crystal; space group; system; observed; method; remark; result
Zr6ReOs2; #140; -; -; r²SCAN, with independent particles; -; "thin-film extinction coefficient (k) at λ = 365 nm 2.91; film refractive index at 365 nm 2.86"
CsDyBi2Se5; #62; -; -; r²SCAN+rVV10; -; "G 17 GPa; Young's modulus 44 GPa"
MgAs2O4; #135; -; -; hybrid DFT (HSE06); -; net magnetization 0.00 Bohr magnetons per atom
ordered In0.25Al0.75Sb (210); #215; -; -; r²SCAN+rVV10; -; surface energy 0.83 J m⁻²
LiCu3Ti2O6; #193; -; -; r²SCAN+U; -; theoretical bandgap 2.02 eV
FeB2; #191; -; -; DFT (r2SCAN); -; formation enthalpy 0.07 eV atom⁻¹
Nb2O3F3; #216; -; -; DFT (r2SCAN); the magnetic order is undecided; net magnetization 0.12 Bohr magnetons per atom
RbTlIn2TeSe3; #5; -; -; r²SCAN+rVV10; -; incompressibility 26 GPa
TaRe; Pm-3m; -; -; DFT (r2SCAN); -; formation enthalpy -0.51 eV atom⁻¹
Ti5Ni4CuGaGe4; R3m; temperature: 300; -; Boltzmann equation in r²SCAN; -; "average κL (r2SCAN, 300 K) 18.7 W/m-K; minimum over directions of the lattice thermal conductivity κl at 300 K from r2SCAN Boltzmann transport 16.73 W/m-K; ratio of largest to smallest principal lattice thermal conductivity at 300 K from the phonon Boltzmann equation at the r²SCAN level 1.17; r2SCAN BTE mode-averaged phonon linewidth normalized by frequency at 300 K 0.34 %; wave-like tunneling fraction of the lattice thermal conductivity at 300 K from the Boltzmann transport equation with r2SCAN 1.72 %"
LiCo3Ni4Si14 (100); #71; nonmagnetic calculation; -; DFT (r2SCAN); -; surface energy 1.41 J m⁻²
InSBr; Pmmn; -; -; hybrid DFT (HSE06); -; volume 30.6 Å³ per atom
AuGeSiP3; Cc; (010) surface; -; r²SCAN+rVV10; -; surface energy 0.74 J m⁻²
B2O3; #43; -; B2O3 (α, hexagonal, P3121): band gap = 9.0 eV; hybrid DFT (HSE06); -; theoretical bandgap 7.69 eV
orthorhombic GeS; #62; -; volume = 20.48 Å³/atom (diffraction); r²SCAN+D4; -; volume 21.3 Å³ per atom
Cs2PbGe (112); #110; -; -; DFT (r2SCAN); may be polar; surface energy 0.22 J m⁻²